First-principles data

PBE0 gives monoclinic GeSiN2O (Cm) a theoretical direct gap E_g,dir of 5.818 eV. r2SCAN meta-GGA predicts that PX-phase PbTiO3 (uniaxial [001] strain of +1%) has a theoretical direct gap E_g,dir of 2.699 eV. PBE0 gives BaPbSn2O6 (P4/mmm) a theoretical direct gap E_g,dir of 4.213 eV. In experiments on SnO2 (rutile, P42/mnm), the band gap is 3.5 eV. HSE06@PBE predicts that monoclinic SnO2 (Cc) has a theoretical direct gap E_g,dir of 3.756 eV. r2SCAN meta-GGA predicts that α-NaS has a theoretical direct gap E_g,dir of 2.128 eV. In the lab, unstrained CdF2 (Fm-3m) shows a smallest direct gap of 8.7 eV. GW (G0W0 from PBE) predicts that fluorite CdF2 (under uniaxial strain of -4.5% in the [110] direction, other dimensions fixed) has a theoretical direct gap E_g,dir of 6.293 eV. In experiments on Zn0.75Mg0.25S (alloy, P63mc), the band gap is 3.95 eV (film, 300 K, optical transmission). PBE0@PBE gives MgZn3S4 (Amm2) a theoretical direct gap E_g,dir of 4.046 eV. r2SCAN meta-GGA gives orthorhombic Hf2ZrO6 (Immm) a theoretical direct gap E_g,dir of 4.096 eV. PBE0@PBE gives monoclinic YGaAl4N6 (Cm) a theoretical direct gap E_g,dir of 4.791 eV. Experimentally, CuGaO2 (Pna21) has a band gap of 1.47 eV (powder, diffuse reflectance absorption edge). r2SCAN meta-GGA gives 2H-CuGaO2 a theoretical direct gap E_g,dir of 2.078 eV. HSE06@PBE gives K2BiAsSnS6 (P3) (+3% biaxial strain in the (0001) plane, other dimensions held) a theoretical direct gap E_g,dir of 1.962 eV. DFT-LDA gives tetragonal ScInAl2N4 (I-4) (uniaxial [001] strain of +2.4%) a theoretical direct gap E_g,dir of 2.782 eV. GW (G0W0 from PBE) gives trigonal TiPBr (P3m1) (-1.5% biaxial strain in (0001), no Poisson relaxation) a theoretical direct gap E_g,dir of 1.786 eV. HSE06@PBE predicts that trigonal CsSbP2O8 (P-3) (under uniaxial strain of +1.6% in the [0001] direction, other dimensions fixed) has a theoretical direct gap E_g,dir of 5.198 eV. PBE0 predicts that monoclinic ZrSi2N4 (Pm) (uniaxial [100] strain of +1%) has a theoretical direct gap E_g,dir of 4.183 eV. HSE06 hybrid DFT predicts that orthorhombic HfTi3O8 (C222) (-3% biaxial strain in (001), no Poisson relaxation) has a theoretical direct gap E_g,dir of 3.785 eV. When unstrained SiC (3C, F-43m) is measured, the smallest direct gap is 5.8 eV (X5v-X1c critical point transition, assigned with band calculation, reflectivity). HSE06@PBE gives 4H-SiC (P63mc) (under biaxial strain of +2.4% in the (0001) plane) a theoretical direct gap E_g,dir of 4.301 eV. HSE06@PBE predicts that cubic perovskite RbZnF3 (Pm-3m) (+1.5% shear strain between [110] and [001]) has a theoretical direct gap E_g,dir of 7.440 eV. PBE0 predicts that rhombohedral ScIn2GaO6 (R3) has a theoretical direct gap E_g,dir of 4.652 eV. HSEsol gives trigonal AsCuS2 (P3m1) a theoretical direct gap E_g,dir of 1.453 eV. PBE0@PBE gives monoclinic InP3O9 (Cc) (under biaxial strain of +1.6% in the (001) plane) a theoretical direct gap E_g,dir of 6.934 eV. DFT (PBE) predicts that half-Heusler ZrPdSn (+1.5% biaxial strain in (111), no Poisson relaxation) has a theoretical direct gap E_g,dir of 0.951 eV. HSE06@PBE gives HfSnO4 (Cmmm) (+3% shear strain between [010] and [001]) a theoretical direct gap E_g,dir of 4.174 eV. r2SCAN meta-GGA predicts that a sheet of In3Al2GaSe6 has a theoretical direct gap E_g,dir of 2.113 eV.